Computed values

In experiments on In2Ge2O7 (C2/m), the volume is 12.54 Å³/atom (diffraction). We ran DFT-PBEsol on In2Ge2O7 (P21/c) and found that its cell volume per atom is 12.9 A^3/atom.
When Hg3In3As2PSe3 (Cm) (+1.5% biaxial strain in the (010) plane) is calculated with DFT-r2SCAN, the cell volume per atom is 28.9 A^3/atom.
When Co₂Al₂SiGe (#74) is calculated with DFT-HSE06, the cell volume per atom is 13.7 A^3/atom.
We ran DFT-PBEsol on Zn2OS (I-42d) (-2.4% biaxial strain in the (100) plane) and found that its cell volume per atom is 14.8 A^3/atom.
We ran vdW-DF2 on YZr₂Pt₂Rh (#107) and found that its cell volume per atom is 21.0 A^3/atom.
Experiment gives Pd (Fm-3m) a volume of 14.71 Å³/atom (diffraction). When palladium (#63) is calculated with DFT-r2SCAN, the cell volume per atom is 15.0 A^3/atom.
Experimentally, Pt3Pb (Pm-3m) has a volume of 16.71 Å³/atom (diffraction). When L12 Pt₃Pb is calculated with vdW-DF2, the cell volume per atom is 20.1 A^3/atom.
We ran DFT-r2SCAN on Sr₂Ga₂Al₂TeS₇ (#8) (+2.4% uniaxial strain parallel to [100]) and found that its cell volume per atom is 25.3 A^3/atom.
We ran DFT-r2SCAN on Zr₂PdBi₃ (#115) and found that its cell volume per atom is 24.3 A^3/atom.
When ordered ZrS₁.₅Te₀.₅ (#156) (+1% biaxial strain parallel to (0001)) is calculated with r²SCAN+rVV10, the cell volume per atom is 25.2 A^3/atom.
When Na₂AcYTe₂S₂ (#10) is calculated with DFT-r2SCAN, the cell volume per atom is 30.7 A^3/atom.
Experimentally, unstrained Ti2Pd (I4/mmm) has a volume of 16.00 Å³/atom (diffraction). We ran DFT-r2SCAN on MoSi2-type Ti2Pd (I4/mmm) (-0.75% uniaxial strain along [100]) and found that its cell volume per atom is 15.9 A^3/atom.
We ran r²SCAN+rVV10 on Ba₂NiCuAs₂ (#187) and found that its cell volume per atom is 24.1 A^3/atom.
We ran sX-LDA on KSbTe₂ (#99) and found that its cell volume per atom is 36.9 A^3/atom.
We ran DFT-PBEsol on HfTiSnO6 (P312) (at 1.5 GPa) and found that its cell volume per atom is 11.3 A^3/atom.
When ScVO4 (I41/amd) at ambient pressure is measured, the volume is 11.79 Å³/atom (296 K, diffraction). We ran DFT-r2SCAN on zircon-type scandium vanadate (external pressure of 2 GPa) and found that its cell volume per atom is 11.6 A^3/atom.